Pd3S5Se in R3; SCAN+rVV10; density of states within about 0.2 eV of the Fermi level: 0.244 states/eV per atom
Mo10TaTi in C2/m; DFT (PBEsol); energy of formation: -0.1 eV/atom
NbFe5 in F-43m, at 6 GPa; optB86b-vdW; net moment: 1.4 μB/atom
CaO6PbSrZr in R3, +1.6% axial strain in the [1-100] direction; DFT (PBEsol); lowest optical phonon at the zone centre (negative if imaginary): 104.0 cm⁻¹; mean electronic relative permittivity: 5.101; long-wavelength refractive index (mean over directions): 2.259
Ni2ReTi3 in P4/mmm; DFT-LDA; energy of formation: -0.4 eV/atom
NiSc in Pm-3m; r2SCAN+rVV10; energy of formation: -0.5 eV/atom; vs observed: formation enthalpy = -89.3 kJ/mol (give or take 0.024, by direct synthesis calorimetry)
MgAu3In2 in P-3m1, on the lattice of MgRh3In2; rMS-RPBEl; density of states within about 0.2 eV of the Fermi level: 0.269 states/eV per atom
HfAuGa in F-43m, +3% biaxial strain in the (001) plane, other dimensions held; PET-OMat-S (machine-learned potential); energy relative to the unstrained cell: 29.82 meV/atom; mean in-plane stress, positive in tension: 7.099 GPa
ordered Ba0.5Ca0.5IrN in P-4m2; DFT (PBEsol); volume: 18 Å³/atom
GeTi in P63/mmc; DFT (PBEsol); lowest optical phonon at the zone centre (negative if imaginary): 156.7 cm⁻¹
C4Hf3Ta in P4/mmm; PET-MAD-S 1.6 (machine-learned potential); shear modulus (Hill average): 168.2 GPa; Young's modulus (Hill average): 405.3 GPa; elastic constant C11: 444.3 GPa; elastic constant C12: 167.2 GPa; elastic constant C13: 75.39 GPa; elastic constant C33: 537.5 GPa
Al2CaO4 in P6322; DFT (PBEsol); theoretical band gap: 3.2 eV
BrCs2FrI2 in Cm; hybrid DFT (HSE06); theoretical smallest direct gap: 4.736 eV
ordered In0.5Al0.5P0.5As0.5 in R3m; HSE03; theoretical band gap: 1.9 eV
Ca2O2Br3 in C2/m; DFT (PBEsol); volume: 25 Å³/atom
Mg2Pd3Zn in P4/mmm; AM05; density of states within about 0.2 eV of the Fermi level: 0.278 states/eV per atom